How well do first-principles methods describe LuV2Al20 (Fd-3m)?

Debye temperature: calculated: r2SCAN 550 K | expt.: 502 K (CeCr2Al20-type cubic, ceramic, calorimetric, heat capacity)
Volume: calculated: r2SCAN 16.09 Å³/atom | expt.: 16.61 Å³/atom (diffraction)